According to r²SCAN, CsCl-type potassium bromide has a volume per atom of 31.4 Å³/atom. Experimentally, KBr (Fm-3m) has a volume of 35.94 Å³/atom (diffraction). According to rigid-ion Morse (force field), GeSnO4 (P2_1/c) (ε_biax = +0.8% in the (001) plane) has a volume per atom of 10.7 Å³/atom. According to GGA-PBEsol, Ga3AlAs4 (P3m1) (+3.6% uniaxial strain parallel to [0001]) has a volume per atom of 23.5 Å³/atom. According to SevenNet-0 (machine-learned potential), SnGeSb4Te8 (Cm) has a volume per atom of 35.6 Å³/atom.